Formula, Symmetry, Case, Functional, Remark, Volume [Å³/atom], experimental value
CdCrRh2, No. 123, -, AM05, -, 14, -
Ag2Te, Cmcm, -, B1WC, -, 25, Ag2Te (P21/c): volume = 22.61 Å³/atom (diffraction)
CaIn, Pm-3m, -, HSE12s+SOC, -, 29, -
Mn3Pb, Pm-3m, -, DFT-LDA, not the ground state; doubtful, 13, -
Ti4N3O, Cmmm, -, DFT (PBEsol), -, 9, -
Ir8Ni, No. 139, ε_biax = +2% in the (110) plane, DFT-LDA, -, 14, -
InSc2Se, No. 166, -1.5% uniaxial strain parallel to [11-20], r2SCAN meta-GGA, -, 22, -
Al2CuRu, No. 123, -, HSE06 hybrid DFT, -, 13, -
FeLuNTi2, No. 123, under 3 GPa, DFT (PBEsol), -, 15, -
AuGa4InSe8, No. 111, -, BLYP, -, 29, -
Ga3Sn5, No. 47, -, DFT (PBEsol), doubtful: it relaxed to a cell whose proportions differ from the given one's by over 8%, 23, -
PbSe4Te2Zn5, No. 156, -, DFT (PBEsol), -, 26, -
B19 MoRh, No. 51, +2.4% uniaxial strain parallel to [100], r2SCAN meta-GGA, -, 15, -
La4ZnAg2Ga, R-3m, -, r2SCAN meta-GGA, -, 27, -
Ag2S3SeSnSr, No. 1, +1.5% uniaxial strain parallel to [010], DFT (PBEsol), -, 24, -
Co3Fe7Ni3Pd, No. 99, -, DFT (PBEsol), -, 11, -
AgSScSe, No. 160, -, HSE06 hybrid DFT, -, 21, -
Fe4PdPt3, No. 47, -, HSE06 hybrid DFT, -, 14, -
AgAl2CuNi2, No. 38, -, EAM (force field), doubtful: it relaxed to a cell whose proportions differ from the given one's by over 8%, 14, -
RuSi (ruthenium monosilicide), No. 194, -, TM, -, 14, -
BiGa2Sr2, No. 65, ε_biax = +1% in the (001) plane, HSEsol+SOC, -, 29, -
CoHO3Sr2, No. 71, -, SevenNet-l3i5 (machine-learned potential), -, 13, -
SiP2O6F2, P-3, +0.75% biaxial strain in the (0001) plane, HSE06+D3, -, 12, -
GeI4, C2/c, -, r2SCAN+D3(BJ), -, 43, GeI4 (Pa-3): volume = 42.02 Å³/atom (diffraction)
Br6INa, No. 2, -, r2SCAN meta-GGA, -, 40, -
Rh2Si2U, No. 69, -, DFT (PBEsol), -, 16, Rh2Si2U (I4/mmm): volume = 16.10 Å³/atom (diffraction)
BaCrMoO6, Cm, -, DFT (PBEsol), -, 18, -
C6H2B2Cl2Se4, No. 2, under 2 GPa, HSE06+D3, -, 17, -
ordered RuSi0.5Ge0.5, No. 164, -, PET-OMAD-S (machine-learned potential), -, 13, -
InS2Sb, No. 160, -, rVV10, -, 27, -
MgVF5, C2/c, -, MACE-MPA-0 (machine-learned potential), -, 13, -
C7H6ClN3O4S2, P1, +1.5% biaxial strain in the (001) plane, r2SCAN+D3(BJ)-ATM, -, 12, "unstrained C7H6ClN3O4S2 (P1): volume = 11.34 Å³/atom (130 K, diffraction)"